| crystal | symmetry | system | theory | result | lab value |
|---|---|---|---|---|---|
| Zr7Mo | P4/mmm | - | PBEsol | DOS within ~0.2 eV of E$_{F}$ 1.553 states/eV per atom | - |
| Nb$_{2}$PdTa$_{8}$ | C2/m | +0.8% uniaxial strain parallel to [010] | EV93 | DOS within ~0.4 eV of E$_{F}$ 0.971 states/eV per atom | - |
| LaSeO | Cmce | on the lattice of LaSO | r2SCAN | E$_{onset}$ (α = 10 μm⁻¹) 2.417 eV; reflectivity R(λ = 589 nm) 26.52 %; optical constant n at 589 nm 3.101; optical constant k at λ = 589 nm 0.252; optical constant n at 193 nm 2.458; optical constant k at λ = 193 nm 1.264 | - |
| Sc3Zn2In | P4/mmm | - | r2SCAN | atomic volume 20 Å^3/atom | - |
| CoCuAl6 | P-6m2 | - | r2SCAN | formation energy per atom -0.1 eV atom⁻¹ | - |
| Cl$_{5}$Sb | P6$_{3}$/mmc | - | HSE06+D3 | atomic volume 33 Å^3/atom | volume 32.43 Å³/atom (diffraction) |
| STaTe$_{3}$Zr | P3m1 | - | HSE06+D3(BJ) | elastic stiffness coefficient c$_{33}$ 73.01 GPa; elastic stiffness coefficient c$_{44}$ 31.41 GPa; Poisson's ratio (Hill) 0.212 | - |
| spinel O$_{4}$Ti$_{2}$Zn | - | biaxial ε$_{∥}$ = +1%, (111) plane | GFN1-xTB (tight binding) | DOS within ~0.4 eV of E$_{F}$ 1.305 states/eV per atom; E$_{strain}$ 1.070 meV/atom; mean biaxial stress (tension positive) 1.383 GPa | - |